{"compound": "Ni6InGaN", "space_group": "#216", "method": "vdW-DF3-opt1", "density of states within about 0.4 eV of the Fermi level [states/eV per atom]": 0.634, "energy of mixing from Ni6In2N and Ni6Ga2N in the Fm-3m structure [meV/atom]": 14.86}
{"compound": "Sc4GaGeC2", "space_group": "P-6m2", "system": "(11-20) surface, 6.5 Å film", "method": "r²SCAN+SOC", "remark": "doubtful: it includes the strain energy of another functional's geometry", "surface energy [J/m²]": 1.39}
{"compound": "TiMnS4", "space_group": "P2/m", "method": "r²SCAN+rVV10", "density of states within about 0.4 eV of the Fermi level [states/eV per atom]": 0.171, "spin polarisation near the Fermi level [%]": 34.49, "largest spin moment on one atom [μB]": 3.048}
{"compound": "HfIrAl2", "space_group": "#63", "system": "Ru substitutional on Ir, 1 in 8", "method": "HSEsol", "density of states within about 0.4 eV of the Fermi level [states/eV per atom]": 0.379}
{"compound": "CuInCrS4", "space_group": "#74", "system": "neutral native Cr interstitial, 28-atom cell", "method": "PBEsol+DMFT", "largest lasting moment of a d shell in the paramagnet [μB]": 3.021, "largest instantaneous moment of a d shell [μB]": 3.264}
{"compound": "KBH4", "space_group": "P42/nmc", "system": "(001) surface, 16.3 Å film", "method": "DFT (LDA)", "electron affinity [eV]": 1.31}
{"compound": "WSi2C3", "space_group": "Imm2", "system": "(010) surface, 14.3 Å film", "method": "r²SCAN+SOC", "density of states within about 0.2 eV of the Fermi level [states/eV per atom]": 0.254}
{"compound": "dimanganese boride (Mn2B)", "space_group": "#140", "system": "(100)-oriented surface, 5.0 Å film", "method": "DFT (r2SCAN)", "remark": "doubtful: it includes the strain energy of another functional's geometry", "surface energy [J/m²]": 2.74}
{"compound": "LiO2", "space_group": "Pbca", "method": "SevenNet-0 (machine-learned potential)", "volume [Å³ per atom]": 10.3, "experiment": "LiO2 (Fm-3m): volume = 8.59 Å³/atom (diffraction)"}
{"compound": "Ba2Sr6Ca", "space_group": "#12", "method": "WC", "density of states within about 0.2 eV of the Fermi level [states/eV per atom]": 1.404}
{"compound": "Fe5Co6Si", "space_group": "#71", "system": "neutral Fe vacancy (site 2 of 3), 24-atom cell, from the pure elements", "method": "r²SCAN+rVV10", "formation energy [eV]": 2.53}
{"compound": "Sn7GeS2Se4Te2", "space_group": "#107", "method": "DFT (r2SCAN)", "remark": "doubtful: it includes the strain energy of another functional's geometry", "formation energy [eV per atom]": -0.29}
{"compound": "CdZn3S2Te2", "space_group": "#156", "method": "PET-MAD-S 1.6 (machine-learned potential)", "elastic constant C44 [GPa]": 20.73, "Poisson's ratio (Hill average)": 0.310, "longitudinal speed of sound in a polycrystal [km/s]": 4.119, "transverse speed of sound in a polycrystal [km/s]": 2.159, "elastic Debye temperature [K]": 244.5}
{"compound": "CaAu4Al8Si", "space_group": "#99", "system": "neutral Au vacancy (site 3 of 4), 28-atom cell", "method": "DFT (r2SCAN)", "density of states within about 0.4 eV of the Fermi level [states/eV per atom]": 0.272}
{"compound": "Ge5Si7", "space_group": "Pm", "method": "DFT (r2SCAN)", "lattice constant a [Å]": 5.523, "lattice constant b [Å]": 3.915, "lattice constant c [Å]": 11.75}
{"compound": "Rb3CoH6", "space_group": "#225", "method": "r²SCAN+rVV10", "volume [Å³ per atom]": 15.0}
{"compound": "LaGe2NbO8", "space_group": "#82", "system": "Sr substitutional on La, 1 in 4", "method": "DFT (r2SCAN)", "lattice constant a [Å]": 4.927, "lattice constant c [Å]": 11.22, "mean distance from the doped site to its 8 nearest neighbours [Å]": 2.468, "change in volume per atom [%]": -0.043}
{"compound": "monoclinic gadolinium niobate(110)", "system": "4.8 Å film", "method": "HSEsol", "remark": "doubtful: it includes the strain energy of another functional's geometry", "surface energy [J/m²]": 1.16}
{"compound": "CsCuSe4", "space_group": "P212121", "system": "neutral Se vacancy (next to 2 Cu and 1 Se), 48-atom cell, from the pure elements", "method": "PET-OMat-S (machine-learned potential)", "formation energy [eV]": 0.60}
{"compound": "Zn2CdO3", "space_group": "Cmc21", "method": "DFT-PBEsol", "volume [Å³ per atom]": 13.0}
{"compound": "dicalcium manganate (Ca2MnO4)", "space_group": "#64", "system": "neutral O vacancy (6-fold site), 28-atom cell", "method": "DFT (r2SCAN)", "remark": "not the ground state", "largest shift of a host atom [Å]": 0.255}
{"compound": "ordered Hg0.5Zn0.5Te", "space_group": "#156", "system": "Cl substitutional on Te (next to 4 Hg), 1 in 16", "method": "DFT (r2SCAN)", "lattice constant a [Å]": 4.471, "lattice constant c [Å]": 14.90, "mean distance from the doped site to its 4 nearest neighbours [Å]": 2.990, "change in volume per atom [%]": 0.801}
{"compound": "Sc4GeTe4", "space_group": "C2/m", "system": "I substituting for Te (4-fold site), 1 in 24", "method": "DFT-PBEsol", "substitution energy [eV]": -0.51}
{"compound": "CaZnGe", "space_group": "P63/mmc", "system": "(11-20) surface, 4.2 Å film", "method": "DFT-PBEsol", "work function [eV]": 3.33}